DFT results

According to PBE+D3, ZnHgSeTe (Pmm2) (+1% equibiaxial strain in (100), other strain components zero) has an E_strained − E_unstrained of 1.598 meV/atom and a ⟨σ_∥⟩ (tension positive) of 1.098 GPa.
According to DFT (PBEsol), Cd3STe2 (P3m1) has a V/N of 30.6 Å^3/atom.
At the hybrid DFT (HSE06) level, ordered In0.25Al0.75N (P3m1) (P = 2 GPa) shows a computed direct gap E_g,dir of 2.577 eV.
At the SevenNet-l3i5 (machine-learned potential) level, WO3 (tungsten trioxide) (Pm-3m) (-0.8% [001] uniaxial strain) shows a lowest ω_opt(Γ) (< 0 if imaginary) of -129.1 cm^-1.
According to DFT (PBE), β-Si3N4 (P63/m) (started as P63) (remark: without LO-TO splitting) has a highest Γ-point phonon frequency of 1029 cm^-1. Measurements on it find a highest zone-centre phonon of 1045 cm⁻¹ (beta, ceramic, 300 K, micro-Raman).
According to HSEsol, MgTiGeO5 (Amm2) has a computed energy gap of 4.38 eV.
At the HSE06@PBE level, Pb7S5Te2 (C2/m) shows a computed energy gap of 0.58 eV.
According to DFT (PBEsol), AuBiSn2 (P-3m1) has a V/N of 27.0 Å^3/atom.
At the PBE+SOC level, γ-silver iodide shows a computed direct gap E_g,dir of 1.115 eV. Experiment gives it a band gap of 2.8 eV (zincblende).
At the r2SCAN+D3(BJ) level, InS (indium monosulfide) (P63/mmc) shows a computed energy gap of 1.30 eV. As measured, InS (β, orthorhombic, Pnnm) has a band gap of 2.07 eV (indirect).
At the DFT-LDA level, InAlSb2 (Cm) (-1% uniaxial strain along [010]) shows an electronic DOS in a window of about ±0.4 eV centered on the Fermi energy of 0.520 states/eV per atom.
According to WC, HgBe2SeTe2 (I-4m2) (remark: doubtful) has a C44 of 36.45 GPa, a Hill-averaged Poisson ratio of 0.318, a longitudinal sound speed in the polycrystalline material of 4.006 km s⁻¹, a polycrystalline shear wave velocity of 2.070 km s⁻¹ and a Debye characteristic temperature from elastic data of 240.4 K.
At the vdW-DF level, Sn2GeSiN4 (Pc) (lattice parameters set to Zn2GeSiN4 values) shows a computed energy gap of 0.00 eV.
At the DFT (PBEsol) level, ZrTaC2 (R-3m) (-2% [0001] uniaxial strain) shows an average lateral strain of 0.506 %.
According to DFT (PBEsol), rock-salt tin monosulfide (P = 2 GPa) has a V/N of 23.0 Å^3/atom. Measurements on SnS (Fm-3m) at ambient pressure find a volume of 24.39 Å³/atom (diffraction).
According to PBE+U, Gd3Pd4Bi8 (Pbam) has a formation enthalpy of -0.54 eV atom⁻¹.
According to DFT (r2SCAN), TaW3 (Pm-3n) (-1% biaxial strain in the (110) plane) has a computed energy gap of 0.00 eV.
According to PBE+U, Eu2AgGe3 (Fddd) has a formation enthalpy of -0.53 eV atom⁻¹.
According to DFT (r2SCAN), rock-salt rubidium chloride (Fm-3m) (P = 1.5 GPa) has a V/N of 33.6 Å^3/atom. In the lab, RbCl (Fm-3m) at ambient pressure shows a volume of 35.63 Å³/atom (diffraction).
According to DFT (PBE), diamond-cubic germanium (Fd-3m) has an arithmetic mean of the Voigt and Reuss shear moduli of 43.37 GPa, a Young's modulus (Voigt–Reuss–Hill average) of 103.8 GPa, a C11 of 101.2 GPa, a C12 of 35.05 GPa, a C44 of 52.02 GPa and a Hill-averaged Poisson ratio of 0.197. In the lab, it shows a shear modulus of 55 GPa (polycrystal, 298 K), a Young's modulus of 141 GPa (orientation average), a C11 of 128.9 GPa (cubic, single crystal), a C12 of 48 GPa (single crystal, 300 K), a C44 of 67.1 GPa (single crystal, 298 K) and a Poisson's ratio of 0.278 (cubic).
At the PET-OMat-S (machine-learned potential) level, PbTi2SnO6 (Fm-3m) shows an arithmetic mean of the Voigt and Reuss shear moduli of 86.02 GPa, a Young's modulus (Voigt–Reuss–Hill average) of 220.6 GPa, a C11 of 276.7 GPa, a C12 of 114.9 GPa, a C44 of 89.62 GPa and a Hill-averaged Poisson ratio of 0.282.
According to DFT (PBE), spinel ZnCr2Se4 has a V/N of 21.2 Å^3/atom.
At the DFT (PBE) level, Ga3Zn (Pm-3m) (lattice parameters set to Au3Zn values) shows an electronic DOS in a window of about ±0.2 eV centered on the Fermi energy of 0.330 states/eV per atom and a ⟨v_F⟩ of 15.12 10⁵ m/s.
According to DFT (PBE), CaSrTi2O6 (Pmm2) (-1.5% equibiaxial strain in (001), other strain components zero) has a computed direct gap E_g,dir of 2.525 eV.
At the DFT (PBEsol) level, ordered AlP0.75As0.25 (Amm2) (+2.4% [010] uniaxial strain) shows a lowest ω_opt(Γ) (< 0 if imaginary) of 84.64 cm^-1.
At the DFT (PBEsol) level, L10 PdZn (P4/mmm) (+1.6% uniaxial strain along [001], other dimensions held) shows an average nearest-neighbor distance ⟨d_NN⟩ of 2.645 Å, a minimum distance from Pd to its nearest neighbors of 2.645 Å and a longest Pd bond length in the first coordination shell of 2.851 Å.
At the DFT (PBE) level, Au5Sb (R32) shows a unit cell dimension a of 5.337 Å, a mass density of 15.94 g/cm3 and an average nearest-neighbor distance ⟨d_NN⟩ of 2.911 Å.
At the DFT (PBEsol) level, SiO2 (silica) (P1) (under biaxial strain of +1% in the (001) plane) shows an E_strained − E_unstrained of 0.762 meV/atom and a ⟨σ_∥⟩ (tension positive) of 0.904 GPa.
At the DFT (PBE) level, Co2PtNi (Cmmm) (lattice parameters set to Co2PtPd values) shows an average nearest-neighbor distance ⟨d_NN⟩ of 2.658 Å and an average distance from the Ni site to its 12 nearest neighbors of 2.665 Å.
According to DFT (r2SCAN), BiTaO4 (bismuth tantalate) (Cmmm) has a mass density of 8.846 g/cm3, an average nearest-neighbor distance ⟨d_NN⟩ of 2.042 Å, a unit cell dimension a of 7.199 Å, a b-axis length of 7.319 Å, a length of lattice vector c of 3.234 Å and an average distance from the Ta site to its 6 nearest neighbors of 2.017 Å. Measurements on BiTaO4 (phase not stated) find a density of 9.149 g/cm³ (from XRD lattice parameters).
According to DFT (PBE), Mg4ZnCdO6 (Pm) (under biaxial strain of -1% in the (001) plane) has a computed direct gap E_g,dir of 2.575 eV.
According to DFT (PBE), Ga4AsN3 (P-43m) has a V/N of 14.4 Å^3/atom.